First-principles data

Compound & Symmetry & Case & Theory & Result & measured \\
\hline
beta-trilithium phosphate & - & - & r2SCAN & ρ 2.51 g cm⁻³; energy relative to the most stable decomposition products -151 meV atom⁻¹; E$_{coh}$ per atom 5.02 eV atom⁻¹ & density = 2.46 g/cm³ (lithiophosphate, measured specific gravity) \\
BaCa$_{15}$S$_{16}$ & Im$\bar{3}$m & - & HSE06 & calculated band gap E$_g$ 3.38 eV & - \\
Zn16AsS15 & I-43m & - & r2SCAN & V/N 19.7 Å³/atom & - \\
SrIr$_2$Ge$_2$ & I4/mmm & - & r2SCAN+rVV10 & V/N 18.8 Å³/atom & - \\
hexagonal titanium diboride & - & - & r2SCAN+rVV10 & V/N 8.5 Å³/atom & volume = 8.59 Å³/atom (diffraction) \\
Na7Lu8AgS16 & R-3m & no spin & HSE06 & calculated band gap E$_g$ 3.23 eV & - \\
Na$_7$Lu$_8$PdS$_{16}$ & R3m & - & PBEsol & rigidity modulus 30 GPa; Young modulus 73 GPa & - \\
ScZrAu$_2$ & Pm & - & r2SCAN & V/N 20.2 Å³/atom & - \\
LaRhIn$_2$ & Cmcm & - & r2SCAN+rVV10 & ρ 8.56 g cm⁻³; energy relative to the most stable decomposition products -48 meV atom⁻¹; E$_{coh}$ per atom 4.61 eV atom⁻¹; density of states at the Fermi level 0.40 per eV per atom & - \\
HfSi$_{31}$ & I$\bar{4}$3m & - & HSE06 & calculated band gap E$_g$ 1.09 eV & - \\
Pa3Al & I4/mmm & - & r2SCAN+rVV10 & magnetic moment 0.00 μB/atom & - \\
Sr$_2$AgO$_2$Br & R$\bar{3}$m & - & r2SCAN+rVV10 & calculated band gap E$_g$ 3.25 eV & - \\
Ca15NiS16 & I4/mmm & no spin & r2SCAN & V/N 22.6 Å³/atom & - \\
ZrOs & Pm$\bar{3}$m & (110) surface & r2SCAN & γ$_{surf}$ 2.53 J/m^2 & - \\
LiRhIn$_2$ & Fm$\bar{3}$m & (110) surface & r2SCAN & γ$_{surf}$ 0.95 J/m^2 & - \\
Cu$_{26}$Au & Fm$\bar{3}$m & - & r2SCAN & rigidity modulus 59 GPa; Young modulus 157 GPa & - \\